Calculated properties

| Compound | Space group | Case | Functional | Result | observed |
|---|---|---|---|---|---|
| orthorhombic iron tetraboride | - | - | DFT-r2SCAN | unit-cell parameter a 4.515 Å; lattice constant b 5.254 Å; length of lattice vector c 3.001 Å; theoretical density 4.623 g/cc; average nearest-neighbor distance 1.755 Å; shortest center-to-vertex distance in the B coordination polyhedron 1.696 Å | a = 4.579, b = 5.298, c = 2.999 Å (orthorhombic Pnnm, single crystal X-ray diffraction, on the paper's own axes) |
| orthorhombic LuGeTe4 | Cmc21 | under 1.5 GPa | r2SCAN+rVV10 | unit-cell parameter a 3.960 Å; lattice constant b 15.82 Å; length of lattice vector c 11.27 Å; theoretical density 7.130 g/cc; average nearest-neighbor distance 2.748 Å; average Lu-site bond length (8 nearest neighbors) 3.057 Å | - |
| trigonal rhenium tungsten selenide (ReWSe4) | P-3m1 | under 6 GPa | rev-vdW-DF2 | unit-cell parameter a 3.221 Å; length of lattice vector c 24.72 Å; theoretical density 10.25 g/cc; average nearest-neighbor distance 2.521 Å; shortest center-to-vertex distance in the Se coordination polyhedron 2.510 Å; distance from selenium to the furthest atom in its first coordination sphere 2.536 Å | - |
| monoclinic iron indium gallium selenide (Fe2InGa3Se8) | C2 | ferromagnetic | DFT-PBEsol | unit-cell parameter a 7.794 Å; lattice constant b 11.16 Å; length of lattice vector c 7.799 Å; theoretical density 5.228 g/cc; average nearest-neighbor distance 2.421 Å; β (conventional cell) 90.00 degrees | - |